First-principles data

HSE06 hybrid DFT predicts that ZnIn2P2Te (Pmn21) has a computed band gap of 1.5 eV.

GGA-PBEsol gives cubic potassium metatantalate an energy of formation of -2.7 eV per atom. Measurements on it find a formation enthalpy of -1408 kJ/mol, or -2.919 eV/atom (perovskite, powder, calorimetry).

r2SCAN+rVV10 gives Hf$_6$O$_{12}$(O$_2$) (P$\bar{1}$) an energy of formation of -3.4 eV per atom.

r2SCAN+rVV10 gives BNO$_4$ (P2$_1$) a net moment of 0.0 μB per atom.